Simulation summary

| Compound | Space group | Case | Functional | Remark | Result | measured |
|---|---|---|---|---|---|---|
| CdHg3O4 | Pm-3m, cubic | - | rMS-RPBEl | - | average DOS within approximately ±0.4 eV of the Fermi level 0.290 states/eV per atom | - |
| InGa2Ge | P4/mmm, tetragonal | - | HSE06 | - | compression modulus 54 GPa | - |
| SbGa4PAs4 | R3m, rhombohedral | pressurized to 2 GPa | PBEsol | - | atomic volume 23 Å3/atom | - |
| VNb2 | I4/mmm, tetragonal | - | r²SCAN | - | atomic volume 16 Å3/atom | - |
| SrAgI5Br | P1, triclinic | - | SOGGA | - | calculated energy band gap 0.0 eV | - |
| Ca3AlGa2Si2NbO14 | C2, monoclinic | - | sX-LDA | - | calculated lowest direct band-gap energy E_dir 5.368 eV | - |
| ScCu3Ga2O6 | P-3m1, trigonal | - | r²SCAN | without LO-TO splitting | ω_max(Γ) 760 cm-1 | - |
| BaMg3La2 | P4/mmm, tetragonal | -4.5% strain along the [110] axis, no transverse cell relaxation | HSE06 | - | frequency of the lowest Γ-point optical mode (negative values denote imaginary frequencies) 55.95 cm-1 | - |
| LiBa2AgSb2 | P-6m2 | - | HSE06 | - | calculated energy band gap 0.9 eV | - |
| Hg4ZnS5 | I-4m2, tetragonal | uniaxial strain ∥ [100]: +1% | Hartree-Fock | - | calculated energy band gap 6.7 eV | - |
| MgCdSc8Zr2 | I4/mmm, tetragonal | - | SCAN+rVV10 | doubtful: it includes the strain energy of another functional's geometry | formation energy -0.1 eV atom⁻¹ | - |
| Ba2TiPbO6 | Fm-3m, cubic | - | r²SCAN | - | atomic volume 14 Å3/atom | - |
| Ga2BAs3 | I-4m2, tetragonal | +3% equibiaxial strain in (001) | r²SCAN | - | atomic volume 20 Å3/atom | - |
| SrBe2P2 | I4/mmm | - | Hartree-Fock | - | calculated lowest direct band-gap energy E_dir 7.066 eV | - |
| GeAs2STe3 | R3m, rhombohedral | in the unit cell of GeSb2STe3 | rVV10 | without LO-TO splitting | ω_max(Γ) 192 cm-1 | - |
| TaTi3C2 | Pm, monoclinic | - | HSEsol | - | atomic volume 13 Å3/atom | - |
| SnHgSe2 | P63mc, hexagonal | - | LDA | - | calculated energy band gap 0.3 eV | - |
| Cd3WN4 | I-42m, tetragonal | - | PET-OMAD-S (machine-learned potential) | - | atomic volume 15 Å3/atom | - |
| Ga2AlIn4P7 | Imm2, orthorhombic | - | PBEsol | - | Vickers hardness HV from an empirical formula 5.837 GPa; longitudinal acoustic velocity (polycrystalline average) 5.373 km/s; speed of sound (shear waves, polycrystal) 2.985 km/s; Debye temperature derived from elastic moduli 347.9 K | - |
| Rb2MgCdAs2 | P-4m2 | - | PBEsol | - | Debye temperature derived from elastic moduli 208.9 K | - |
| ZrPd3 | Pm-3m, cubic | - | PET-OMat-S (machine-learned potential) | - | formation energy -0.8 eV atom⁻¹ | ZrPd3 (P63/mmc): formation enthalpy = -338 kJ/mol |
| CuGaC4P2N2 | Cmm2 | - | r2SCAN+D3(BJ)-ATM | doubtful: it relaxed to a cell whose proportions differ from the given one's by over 8% | static dielectric constant ε0 4 | - |
| BeZn3S2Se2 | Cmm2, orthorhombic | - | PET-OMat-S (machine-learned potential) | - | modulus of rigidity (Hill average) 34.95 GPa; E_Hill 89.17 GPa; Poisson's ratio νH in the Hill approximation 0.276; longitudinal acoustic velocity (polycrystalline average) 5.077 km/s; speed of sound (shear waves, polycrystal) 2.825 km/s; Debye temperature derived from elastic moduli 343.6 K | - |
| Sc5Pd | C2/m | - | r²SCAN | - | formation energy -0.3 eV atom⁻¹ | - |
| Ag2HgSnSe2S2 | C2, monoclinic | - | r²SCAN | - | highest zone-center phonon frequency of the computed cell 324.5 cm-1; mixing enthalpy with respect to I-42m Ag2HgSnS4 and I-42m Ag2HgSnSe4 0.062 meV per atom | - |
| hexagonal tungsten carbide | - | [0001]–[11-20] shear strain: +6.75% | PBEsol | without LO-TO splitting | ω_max(Γ) 691 cm-1 | - |
| Sr2CoZnO2Se2 | P3m1, trigonal | - | PBEsol | not the ground state; without LO-TO splitting | ω_max(Γ) 621 cm-1 | - |
| Be4S3O | Cm | - | PBEsol | - | ρ 2.518 g/cc; mean nearest-neighbour (NN) spacing 1.876 Å; a-axis lattice constant 12.03 Å; lattice constant b 3.272 Å; c-axis length 5.613 Å; conventional unit cell angle β 117.8 degrees | - |
| Cd3Mg3S5Te | P3m1, trigonal | - | r2SCAN+SOC | - | formation energy -1.2 eV atom⁻¹ | - |
| Ca2HgCuP2 | P-6m2, hexagonal | - | PBEsol | - | frequency of the lowest Γ-point optical mode (negative values denote imaginary frequencies) -128.9 cm-1 | - |
| BiCuO4 | Cmmm, orthorhombic | +1% equibiaxial strain in (001) | HISS | doubtful: it relaxed to a cell whose proportions differ from the given one's by over 8% | average DOS within approximately ±0.2 eV of the Fermi level 0.153 states/eV per atom; strain-induced change in total energy 2.231 meV per atom; average in-plane stress (tensile positive) 3.149 GPa | - |
| YScAg4 | Cmmm | - | optB88-vdW | doubtful: it includes the strain energy of another functional's geometry | formation energy -0.3 eV atom⁻¹ | - |